| formula | symmetry | case | method | remark | result | measured |
|---|---|---|---|---|---|---|
| Fe2Si3 | P-4c2 | +2.25% biaxial strain in the (001) plane | PBEsol | doubtful | energy relative to the unstrained cell 14.65 meV/atom | - |
| w-BN | - | - | HSEsol | - | calculated band gap 6.43 eV | BN (hexagonal, P63/mmc): band gap = 6.4 eV (approximate) |
| TaNb2N3 | P-3m1 | - | SevenNet-l3i5 (machine-learned potential) | - | volume 10.9 Å³/atom | - |
| β-Ta | No. 136 | -2% uniaxial strain along [001] | SevenNet-l3i5 (machine-learned potential) | - | energy relative to the unstrained cell 2.627 meV/atom; uniaxial stress, positive in tension -2.218 GPa | - |
| ZnGeN2 | No. 26 | - | PET-OMat-S (machine-learned potential) | - | energy relative to the Pna21 order 23.98 meV/atom | - |
| Zr2Hf3N5 | No. 166 | at 4 GPa | PBEsol | - | density of states within about 0.2 eV of the Fermi level 0.317 states/eV per atom | - |
| Ti3NiTlO8 | No. 8 | - | r2SCAN | - | largest spin moment on one atom 1.610 μB | - |
| W2S3Se | No. 8 | -2% biaxial strain in the (100) plane | PBE0 | - | calculated band gap 2.09 eV | - |
| ZrSn2SiO6 | No. 38 | - | MACE-MPA-0 (machine-learned potential) | - | lowest optical phonon at the zone centre (negative if imaginary) -50.25 cm⁻¹ | - |
| MgSiAs2O8 | Amm2 | +2% uniaxial strain along [010] | r2SCAN | - | longest distance from Si to its first shell of neighbours 1.865 Å; mean transverse strain -0.447 % | - |
| Al2Ga3InN6 | No. 115 | -0.75% biaxial strain in the (110) plane | PBEsol | - | calculated smallest direct gap 1.396 eV | - |
| Zn4Cd2S3Te3 | No. 8 | +3% biaxial strain in the (001) plane | PBE | - | electron effective mass 0.09 m_e | - |
| Al2PAs | Pmn21 | - | LDA | - | lowest optical phonon at the zone centre (negative if imaginary) 87.88 cm⁻¹ | - |
| AgAlTe2 | Amm2 | - | LDA | - | density of states within about 0.2 eV of the Fermi level 0.230 states/eV per atom; mean Fermi velocity 9.452 10⁵ m/s | - |
| HfSi5N8 | No. 216 | - | PET-OMAD-S (machine-learned potential) | - | shear modulus (Hill average) 131.0 GPa; Young's modulus (Hill average) 340.6 GPa; elastic constant C11 384.1 GPa; elastic constant C12 234.2 GPa; elastic constant C44 190.3 GPa | - |
| CoGe2NiSi4 | Pm | - | PBE | - | volume 15.5 Å³/atom | - |
| Ti7NbN8 | C2/m | - | GFN1-xTB (tight binding) | - | volume 8.6 Å³/atom | - |
| CuCo | No. 187 | - | PBEsol | - | formation energy 0.16 eV/atom | - |
| K2SeBr6 | No. 225 | -0.5% biaxial strain in the (001) plane | PBEsol | - | calculated smallest direct gap 1.877 eV | - |
| ScBiO3 | No. 156 | - | PBEsol | - | volume 13.1 Å³/atom | ScBiO3 (C2): volume = 13.73 Å³/atom (diffraction) |
| GeBi2Te4 | - | sheet | HSE06 | - | calculated band gap 0.60 eV | - |
| HgGeTe2 | - | isolated sheet, +1.2% biaxial strain in its plane | RPBE | doubtful | electron affinity 4.78 eV | - |
| NiIr2FeC2 | No. 189 | - | PBE | - | volume 10.6 Å³/atom | - |
| FeSnSr2O6 | No. 225 | - | r2SCAN | doubtful | density of states within about 0.2 eV of the Fermi level 0.137 states/eV per atom; spin polarisation near the Fermi level 100 %; largest spin moment on one atom 3.481 μB | - |
| ZrHfSe4 | No. 12 | - | PBE+D3(BJ) | - | lattice constant a 13.72 Å; lattice constant b 3.730 Å; lattice constant c 6.449 Å; density 6.674 g/cm³; mean distance to the nearest neighbour 2.669 Å; β of the conventional cell 118.0 ° | - |
| Mo2AlKO8 | No. 164 | at 3 GPa | PBEsol | - | lattice constant a 5.503 Å; lattice constant c 6.691 Å; density 3.652 g/cm³; mean distance to the nearest neighbour 1.842 Å; shortest distance from Mo to its first shell of neighbours 1.730 Å; longest distance from Mo to its first shell of neighbours 1.771 Å | Mo2AlKO8 (P-3m1) at ambient pressure: a = 5.545, c = 7.07 Å (X-ray diffraction), density = 3.4 g/cm³ (X-ray density) |
| SnSi2Ge3 | Cc | +0.75% biaxial strain in the (001) plane | HSE06@PBE | - | calculated band gap 0.90 eV | - |
| LiAgGa2 | Fm-3m | - | MACE-MPA-0 (machine-learned potential) | - | lowest optical phonon at the zone centre (negative if imaginary) 104.5 cm⁻¹ | - |
| BaPbZr2O6 | Pmm2 | -1.5% biaxial strain in the (100) plane | PBE | - | electron effective mass 0.72 m_e | - |
| Zn2CaP2 | No. 164 | -1.5% biaxial strain in the (11-20) plane | PBEsol | - | calculated smallest direct gap 0.951 eV | - |
| Cr7Mo6 | No. 166 | - | MACE-MPA-0 (machine-learned potential) | - | shear modulus (Hill average) 70.00 GPa; Young's modulus (Hill average) 187.4 GPa; elastic constant C11 286.4 GPa; elastic constant C12 145.6 GPa; elastic constant C13 139.1 GPa; elastic constant C33 321.3 GPa | - |
| Li9Ge4 | No. 194 | - | PBE | - | lattice constant a 4.475 Å; lattice constant c 23.79 Å; density 2.841 g/cm³; mean distance to the nearest neighbour 2.604 Å | Li9Ge4 (Cmcm): density = 2.71 g/cm³ (single crystal, X-ray density, X-ray diffraction) |